[rev-vdW-DF2] PtSnSe4 (P2/c, no. 13): cell volume per atom = 24.0 Å3/atom
[LDA] CaC2-I (I4/mmm): cell volume per atom = 14.8 Å3/atom [experimental value: CaC2 (P-1): volume = 16.32 Å³/atom (diffraction)]
[PBE] Al4YN5 (R-3m, no. 166), -1% biaxial strain in the (10-10) plane: cell volume per atom = 9.5 Å3/atom
[rev-vdW-DF2] super-tetragonal BFO, at 2 GPa: cell volume per atom = 12.8 Å3/atom [experimental value: BiFeO3 (R3c) at ambient pressure: volume = 12.46 Å³/atom (298 K, diffraction)]
[vdW-DF] NbBiLi2O6 (R-3, no. 148): cell volume per atom = 12.3 Å3/atom
[PBE] YGaLuN3 (Imm2, no. 44): cell volume per atom = 12.8 Å3/atom
[PET-OMat-S (machine-learned potential)] ordered Ga0.5Al0.5Sb0.25As0.75 (Fmm2, no. 42): cell volume per atom = 25.2 Å3/atom
[rigid-ion Morse (force field)] SnTiSr2O6 (Pmm2, no. 25), at 7.5 GPa (remark: doubtful): cell volume per atom = 12.3 Å3/atom